V2Te2O9 (P21/c): theory against experiment

Volume
- calculated, r²SCAN: 13.44 Å³/atom
- measured: 13.28 Å³/atom (diffraction)